{"formula": "C3HfMoTa", "sg": "C2/c", "xc": "revTPSS", "electronic density of states near the Fermi level (within about 0.4 eV) [states/eV per atom]": 0.393}
{"formula": "MoVTi2Se8", "sg": "P2/m", "case": "on the lattice of MoVSn2Se8", "xc": "rev-vdW-DF2", "calculated bandgap energy [eV]": 0.0}
{"formula": "B27 titanium monosilicide", "xc": "rev-vdW-DF2", "electronic density of states near the Fermi level (within about 0.2 eV) [states/eV per atom]": 0.315}
{"formula": "lithium ferrophosphate", "sg": "Pnma", "case": "(100) biaxial strain, ε = -0.8%", "xc": "DFT-PBE", "remark": "not the ground state", "volume [A^3/atom]": 11, "experiment": "unstrained LiFePO4 (Pnma): volume = 10.41 Å³/atom (diffraction)"}
{"formula": "MnO6SnSr3", "sg": "R-3c", "xc": "DFT-r2SCAN", "magnetic moment per atom [μB per atom]": 0.0}
{"formula": "AlAs3In2", "sg": "I-4m2", "case": "(110) biaxial strain, ε = -2.4%", "xc": "DFT-r2SCAN", "energy relative to the unstrained structure [meV atom⁻¹]": 9.200, "average in-plane stress (tensile positive) [GPa]": -2.364}
{"formula": "Mo3N4W", "sg": "Imm2", "case": "uniaxially strained by -3.6% along [001]", "xc": "DFT (LDA)", "electronic density of states near the Fermi level (within about 0.2 eV) [states/eV per atom]": 0.508, "σ_uniaxial (tensile > 0) [GPa]": -22.28}
{"formula": "GaInS2", "sg": "I4/mcm", "case": "P4/ncc symmetry prior to optimization", "xc": "DFT (LDA)", "remark": "doubtful", "electronic density of states near the Fermi level (within about 0.4 eV) [states/eV per atom]": 0.094}
{"formula": "Ag3Cd", "sg": "Pnnm", "case": "(100) biaxial strain, ε = +0.5%", "xc": "PET-OMat-S (machine-learned potential)", "energy relative to the unstrained structure [meV atom⁻¹]": 0.282, "average in-plane stress (tensile positive) [GPa]": 0.481}
{"formula": "Mn4P10Sn", "sg": "R3m", "xc": "DFT-PBE", "volume [A^3/atom]": 18}
{"formula": "GaIn2Sb3", "sg": "Cc", "xc": "DFT-PBE", "arithmetic mean of the Voigt and Reuss shear moduli [GPa]": 21.37, "Young's modulus (Voigt–Reuss–Hill average) [GPa]": 54.15, "Hill-averaged Poisson ratio": 0.267, "empirically estimated Vickers hardness [GPa]": 3.227, "polycrystalline longitudinal sound velocity [km s⁻¹]": 3.559, "polycrystalline transverse sound velocity [km s⁻¹]": 2.007}
{"formula": "Br2MoP2Re", "sg": "P-6m2", "xc": "PBE+D3(BJ)", "volume [A^3/atom]": 18}